Computed values

copper chromium sulfide CuCr2S4 (C2/m) by PET-OMat-S (machine-learned potential) (remark: not the ground state) => volume per atom 15.6 Å³ per atom; vs experiment: CuCr2S4 (Fd-3m): volume 16.91 Å³/atom (diffraction)
Nb2V2PdIn (Cmm2) by SevenNet-l3i5 (machine-learned potential) (remark: doubtful: it relaxed to a cell whose proportions differ from the given one's by over 8%) => volume per atom 16.7 Å³ per atom
NbAu6Ag intermetallic (C2/m) by PBEsol => volume per atom 17.1 Å³ per atom
V4IrNi3 intermetallic (R-3m), at p = 4.5 GPa by r2SCAN (remark: doubtful) => volume per atom 12.3 Å³ per atom
Al2 Cr1 O8 Te1 (Cmmm) by PET-OMat-S (machine-learned potential) => volume per atom 10.0 Å³ per atom
C4H7I2NS2 (Cc) by HSE06+D3(BJ) => volume per atom 14.6 Å³ per atom; vs experiment: volume 15.58 Å³/atom (293 K, diffraction)
hafnium nickel germanide HfNi6Ge6 (P6/mmm) by r2SCAN => volume per atom 13.2 Å³ per atom
Xe (Im-3m) by LDA => volume per atom 51.1 Å³ per atom
Hf4AuGeC2 (P-6m2), +1.5% biaxial strain in the (0001) plane by HSE06 => volume per atom 16.5 Å³ per atom
Bi2 Pb1 Se2 Te2 (P2/m) by GFN1-xTB (tight binding) => volume per atom 27.9 Å³ per atom
magnesium lead selenide MgPb4Se5 (R-3m) by r2SCAN => volume per atom 27.7 Å³ per atom
MnRhNiGa intermetallic (Pmmm) by r2SCAN => volume per atom 13.0 Å³ per atom
Ti2Co3Ni2Al3 intermetallic (P4mm) by PET-OMat-S (machine-learned potential) => volume per atom 12.4 Å³ per atom
tantalum molybdenum carbide Ta3MoC4 (R-3m) by HSE06 => volume per atom 10.8 Å³ per atom
Hf5Cd4Al intermetallic (P4/mmm), biaxially strained by +1% in the (001) plane by HSE06 => volume per atom 20.7 Å³ per atom
beta-Al2TiO5 (Cmcm), biaxially strained by +2.4% in the (001) plane by SevenNet-0 (machine-learned potential) => volume per atom 10.8 Å³ per atom